Calculated properties

the copper zinc tin oxide Cu2ZnSnO4 [P-1] (C2/m ordered phase) was studied in HSE06 hybrid DFT, where its cell volume per atom equals 12.6 A^3/atom.
the calcium lanthanum cobalt germanide CaLaCo4Ge4 [P4/mmm] was studied in HSE06 hybrid DFT, where its cell volume per atom equals 16.3 A^3/atom.
Ta7Mo intermetallic [R-3m] was studied in SevenNet-l3i5 (machine-learned potential), where its cell volume per atom equals 18.0 A^3/atom.
Cu2CdSiSe4 [I-42m] was studied in PET-MAD-S 1.6+D3(BJ) (machine-learned potential), where its cell volume per atom equals 22.0 A^3/atom.
SeBr3 [Cm] (1 GPa) was studied in rev-vdW-DF2, where its cell volume per atom equals 29.0 A^3/atom.
Mg4La2AuAg intermetallic [Amm2] (biaxially strained by +3.6% in the (010) plane) was studied in PET-MAD-S 1.6 (machine-learned potential), where its cell volume per atom equals 25.3 A^3/atom.
Experiment gives unstrained C18H12F4 (P-1) a volume of 10.41 Å³/atom (183 K, diffraction). C18H12F4 [P-1] (uniaxial [010] strain of +1%) was studied in rVV10 (remark: doubtful: the cell isn't fully relaxed), where its cell volume per atom equals 9.9 A^3/atom.
Within r2SCAN+D3(BJ), ZrPt2SSe5 [Cm] is found to have a cell volume per atom of 22.4 A^3/atom.
Tl2PbF2I4 [I4/mmm] was studied in SevenNet-l3i5 (machine-learned potential), where its cell volume per atom equals 34.6 A^3/atom.
Experiment gives C6H4ClN3 (Fdd2) a volume of 11.94 Å³/atom (293 K, diffraction). C6H4ClN3 [Fdd2] was studied in HSE06+D3(BJ), where its cell volume per atom equals 11.5 A^3/atom.
Within OFR2, ZrAuGa intermetallic [P6_3/mmc] is found to have a cell volume per atom of 17.8 A^3/atom.
Hg3Zn3S4Se2 [P3m1] (-1.5% uniaxial strain along [11-20]) was studied in r2SCAN meta-GGA, where its cell volume per atom equals 23.7 A^3/atom.
Experiment gives unstrained Ni2In3 (P-3m1) a volume of 17.65 Å³/atom (diffraction). Ni2In3 intermetallic [P-3m1] (uniaxial [0001] strain of +1.2%) was studied in r2SCAN meta-GGA, where its cell volume per atom equals 17.8 A^3/atom.
Zn5STe4 [I-4] was studied in r2SCAN meta-GGA, where its cell volume per atom equals 26.5 A^3/atom.
Within MACE-MPA-0+D3(BJ) (machine-learned potential), the barium lutetium silver sulfide BaLuAgS3 [Cmcm] is found to have a cell volume per atom of 22.8 A^3/atom.
the gallium aluminum antimonide Ga5Al2Sb7 [I-4m2] (uniaxial [001] strain of -1.2%) was studied in PET-MAD-S 1.6+D3(BJ) (machine-learned potential), where its cell volume per atom equals 28.5 A^3/atom.